Calculated properties

According to r2SCAN, NaAgSc2S4 [R-3m, #166] has a static k value of 21. At the r2SCAN+rVV10 level, Cs2AgCuI4 [P-4m2, #115] shows a static k value of 7. According to r2SCAN, La4O4Se3 [Amm2, #38] has a static k value of 24. At the PBE+D3 level, NbO2Cl [Pnma, #62] shows a static k value of 12. According to r2SCAN+rVV10, LiH2SeI [Pmma, #51] has a static k value of 9. According to r2SCAN+rVV10, NaSnCl3 [Pna21] has a static k value of 13. According to HSE06, KBeP [P63/mmc, #194] has a static k value of 9. At the r2SCAN+rVV10 level, rhombohedral Bi2Te3 [R-3m, #166] shows a static k value of 74. As measured, Bi2Te3 (R-3m) has a static permittivity of 290 (in the basal plane). At the r2SCAN level, Ca2ZnP2 [Pmmn] shows a static k value of 23. According to r2SCAN, Ra2ScSbO6 [Fm-3m, #225] has a static k value of 20. At the r2SCAN level, Na2LiBe2F7 [P-421m] shows a static k value of 6. According to r2SCAN+rVV10, Pb3Te2Se [P-3m1, #164] has a static k value of 249. At the r2SCAN level, α-Al2O3 [R-3c, #167] shows a static k value of 10. As measured, it has a static permittivity of 9.9 (corundum). At the r2SCAN+rVV10 level, Sn2SiS4 [P21, #4] shows a static k value of 39. At the r2SCAN+D4 level, P2Se2S [P1, #1] shows a static k value of 8. According to r2SCAN, K3Nb(O2)4 [I-42m] has a static k value of 10. According to r2SCAN, LiSrN [Pnma, #62] has a static k value of 13. According to r2SCAN, Li3VS4 [I-42m, #121] has a static k value of 9. At the r2SCAN level, BeB2Se4 [I-42m, #121] shows a static k value of 9. According to HSE06, Y2SiO4Se [Pbcm, #57] has a static k value of 19. According to r2SCAN, LiBiSe2 [R-3m, #166] has a static k value of 141. At the r2SCAN+rVV10 level, Cs2AgBiBr6 [Fm-3m] shows a static k value of 11. According to r2SCAN, Li2SbO(BO3) [Cc, #9] has a static k value of 5. At the r2SCAN level, LiBO2 [Cmc21, #36] shows a static k value of 5. At the r2SCAN level, LiYRuH6 [F-43m] shows a static k value of 14. According to r2SCAN+rVV10, Na3SbS4 [I-43m, #217] has a static k value of 13. At the r2SCAN level, SrMgF4 [Cmc21, #36] shows a static k value of 10. According to r2SCAN, Tm3ScTe6 [Fdd2, #43] has a static k value of 18. At the r2SCAN+rVV10 level, BaHfSe3 [Pnma, #62] shows a static k value of 54. At the r2SCAN level, akimotoite (MgSiO3) shows a static k value of 9. As measured, MgSiO3 (phase not stated) has a static permittivity of 6 (ceramic, at 1 MHz). According to r2SCAN, spinel ZnGa2O4 [Fd-3m, #227] has a static k value of 10. In the lab, it shows a static permittivity of 10.5 (microwave Hakki-Coleman resonator). According to r2SCAN+rVV10, NaPb2SbTe4 [Cmmm, #65] has a static k value of 116.